Calculated properties

## SiO2 [P6_322], Pd_Si, sublattice concentration 1/12
vdW-DF-cx results
total spin magnetic moment of the cell: 2 μB
maximum site-projected spin moment: 0.970 μB

## orthorhombic perovskite SnSrO3 [Pnma], K_Sr, sublattice concentration 1/8
r2SCAN results
calculated maximum gap around the Fermi energy: 2.532 eV
calculated HOMO-LUMO gap: 0.000 eV
experiment: undoped SnSrO3 (Pnma): optical gap 4.1 eV (roughly, an indirect gap, at an unstated temperature)